FeSi (space group Pm-3m), at 12 GPa by PET-OMAD-S (machine-learned potential) => atomic volume 9.8 Å3/atom
Cr₄MnCaSe₈ (space group F4̄3m, No. 216), +0.5% uniaxial strain along [111] by HISS => atomic volume 23.1 Å3/atom
Ga₃BNSb₃ (space group Amm2, No. 38) by PBEsol => atomic volume 20.9 Å3/atom
Ba₄PBiO (space group I4mm, No. 107) by r2SCAN => atomic volume 35.2 Å3/atom
MoHfGe₂ (space group R3̄m, No. 166) by TPSS => atomic volume 18.1 Å3/atom
α-Si₃N₄ (space group P31c, No. 159), +3% biaxial strain in the (11-20) plane by GFN1-xTB (tight binding) => atomic volume 11.9 Å3/atom; vs measured: unstrained Si3N4 (P31c): volume = 10.49 Å³/atom (diffraction)
Bi₂GeO₅ (space group Cmc2₁, No. 36) by PBEsol => atomic volume 14.4 Å3/atom; vs measured: volume = 14.46 Å³/atom (diffraction)
IrF₃ (space group R3̄c, No. 167) by PBEsol => atomic volume 12.1 Å3/atom; vs measured: volume = 12.13 Å³/atom (diffraction)
Ac₂Cs₂SeS₃ (space group Pm, No. 6), +1.6% uniaxial strain along [100] by r2SCAN => atomic volume 36.5 Å3/atom
alpha-quartz GeO₂, -3% biaxial strain in the (0001) plane by rigid-ion Morse (force field) => atomic volume 15.6 Å3/atom; vs measured: unstrained GeO2 (P3121): volume = 13.54 Å³/atom (298 K, diffraction)
BaSb₂O₆ (space group Pbam, No. 55) by HSE06 => atomic volume 13.6 Å3/atom; vs measured: BaSb2O6 (P-31m): volume = 15.59 Å³/atom (294 K, diffraction)
Nb3Ni2 (space group I4/mmm) by r2SCAN-L => atomic volume 15.0 Å3/atom
NiPtCoMn (space group P1̄, No. 2) by MACE-MPA-0 (machine-learned potential) => atomic volume 12.9 Å3/atom
Ge₅Si₂C (space group P3m1, No. 156) by PBEsol => atomic volume 19.2 Å3/atom
SnLa₂MgO₆ (space group R3̄, No. 148) by r2SCAN+D3(BJ)-ATM => atomic volume 12.8 Å3/atom
AuCs₄HCl₂ (space group P2/m, No. 10) by r2SCAN => atomic volume 42.5 Å3/atom